| Compound | Space group | Case | Theory | Remark | Result | expt. |
|---|---|---|---|---|---|---|
| ScZnGaGe | Pmmm, orthorhombic | - | DFT (LDA) | - | electronic density of states near the Fermi level (within about 0.2 eV) 0.396 states/eV per atom; average Fermi velocity 6.640 10⁵ m/s | - |
| BaAgZnAs2 | I-4m2, tetragonal | lattice parameters set to BaCuZnAs2 values | DFT (LDA) | - | electronic density of states near the Fermi level (within about 0.2 eV) 0.363 states/eV per atom | - |
| TaRuFe4 | F-43m, cubic | - | DFT-HSE06 | - | electronic density of states near the Fermi level (within about 0.2 eV) 0.318 states/eV per atom; spin polarisation near the Fermi level -0.33 %; maximum atom-resolved spin moment 3.131 μB | - |
| Al3SbSe2 | Immm, orthorhombic | pressurized to 0.5 GPa | DFT-r2SCAN | - | electronic density of states near the Fermi level (within about 0.2 eV) 0.274 states/eV per atom | - |
| Ag2ZnGa2 | P-3m1 | - | HSE12s | - | electronic density of states near the Fermi level (within about 0.2 eV) 0.197 states/eV per atom | - |
| Sr6AgN | C2/m | - | DFT-r2SCAN | - | electronic density of states near the Fermi level (within about 0.2 eV) 0.744 states/eV per atom | - |
| LaAuGa6 | P4/mmm | at 10 GPa | r2SCAN+SOC | - | electronic density of states near the Fermi level (within about 0.2 eV) 0.236 states/eV per atom | - |
| WCuIrRh | I-4m2 | - | DFT (LDA) | - | electronic density of states near the Fermi level (within about 0.2 eV) 0.437 states/eV per atom; average Fermi velocity 5.726 10⁵ m/s | - |
| Ti4CuAlN2 | P-6m2 | - | rev-vdW-DF2 | - | electronic density of states near the Fermi level (within about 0.2 eV) 0.610 states/eV per atom | - |
| TiMnCoSn | F-43m, cubic | under biaxial strain of +3% in the (001) plane | r2SCAN-L | - | electronic density of states near the Fermi level (within about 0.2 eV) 0.211 states/eV per atom; average Fermi velocity 1.452 10⁵ m/s; E(ε) − E(0) 25.58 meV/atom; average in-plane stress (tensile positive) 9.525 GPa | - |
| CuP | Cmcm | - | DFT-HSE06 | doubtful | electronic density of states near the Fermi level (within about 0.2 eV) 0.281 states/eV per atom; average Fermi velocity 8.961 10⁵ m/s | - |
| LaPtCu4 | P-6m2, hexagonal | lattice parameters set to SrPtCu4 values | TM | - | electronic density of states near the Fermi level (within about 0.2 eV) 0.493 states/eV per atom | - |
| V6Mo | R-3 | - | DFT-PBEsol | - | electronic density of states near the Fermi level (within about 0.2 eV) 1.431 states/eV per atom; G_Hill 51.95 GPa; modulus of elasticity (Hill average) 144.0 GPa; C11 270.2 GPa; C12 172.2 GPa; C13 181.3 GPa | - |
| Fe2Si | P-3m1 | +1% biaxial strain in the (0001) plane, other dimensions held | WC | - | electronic density of states near the Fermi level (within about 0.2 eV) 0.575 states/eV per atom; spin polarisation near the Fermi level 54.76 %; maximum atom-resolved spin moment 2.533 μB | - |
| LaYBi2 | R-3m, rhombohedral | +1% (10-10) biaxial strain, out-of-plane dimension fixed | DFT-PBEsol | - | electronic density of states near the Fermi level (within about 0.2 eV) 0.162 states/eV per atom; average Fermi velocity 5.876 10⁵ m/s; E(ε) − E(0) 2.593 meV/atom; average in-plane stress (tensile positive) 1.242 GPa | - |
| Ni2In-type MnCoGe | - | -1.5% uniaxial strain parallel to [11-20] | DFT-PBEsol | - | electronic density of states near the Fermi level (within about 0.2 eV) 0.764 states/eV per atom; spin polarisation near the Fermi level -8.39 %; maximum atom-resolved spin moment 2.435 μB; E(ε) − E(0) 2.144 meV/atom; uniaxial normal stress (compression negative) -3.929 GPa | MnCoGe (hexagonal Ni2In-type, P63/mmc): ordered moment = 2.4 μB (for Mn, NMR) |
| Ru2Pt | Immm, orthorhombic | - | r2SCAN+D3(BJ)-ATM | - | electronic density of states near the Fermi level (within about 0.2 eV) 0.771 states/eV per atom; average Fermi velocity 5.097 10⁵ m/s; intraband plasma frequency ω_p (isotropic average) 7.173 eV; directionally averaged resistivity–mean free path product 6.094 10⁻¹⁶ Ω m² | - |
| MoRh | Cmmm | on the lattice of VRh | DFT-PBEsol | - | electronic density of states near the Fermi level (within about 0.2 eV) 0.829 states/eV per atom; average Fermi velocity 3.728 10⁵ m/s; intraband plasma frequency ω_p (isotropic average) 5.658 eV; directionally averaged resistivity–mean free path product 7.646 10⁻¹⁶ Ω m² | - |
| Ir2PtCuAl4 | C222 | - | DFT-HSE06 | - | electronic density of states near the Fermi level (within about 0.2 eV) 0.244 states/eV per atom; G_Hill 99.48 GPa; modulus of elasticity (Hill average) 256.6 GPa; Poisson's ratio ν_H in the Hill approximation 0.290; longitudinal wave velocity of the polycrystalline aggregate 5.438 km s⁻¹; polycrystalline shear wave velocity 2.958 km s⁻¹ | - |
| Mg2Au3Sb | P-3m1, trigonal | - | optPBE-vdW | - | electronic density of states near the Fermi level (within about 0.2 eV) 0.299 states/eV per atom | - |
| Ba2Cd3Ag | R-3m, rhombohedral | - | N12 | - | electronic density of states near the Fermi level (within about 0.2 eV) 0.868 states/eV per atom | - |
| AgGa2Ge | P4/mmm | - | DFT (LDA) | - | electronic density of states near the Fermi level (within about 0.2 eV) 0.361 states/eV per atom | - |
| MAX-phase Nb2GaC | - | under biaxial strain of +1.2% in the (11-20) plane | DFT-PBEsol | - | electronic density of states near the Fermi level (within about 0.2 eV) 0.436 states/eV per atom; E(ε) − E(0) 4.542 meV/atom; average in-plane stress (tensile positive) 4.224 GPa | - |
| Mg2ZrLi | P4/mmm | on the lattice of Mg2ZrCu | DFT-r2SCAN | - | electronic density of states near the Fermi level (within about 0.2 eV) 0.756 states/eV per atom; average Fermi velocity 4.465 10⁵ m/s; intraband plasma frequency ω_p (isotropic average) 5.209 eV; free-carrier plasma energy in the ab plane 5.784 eV; ω_p ∥ c 3.806 eV; directionally averaged resistivity–mean free path product 9.629 10⁻¹⁶ Ω m² | - |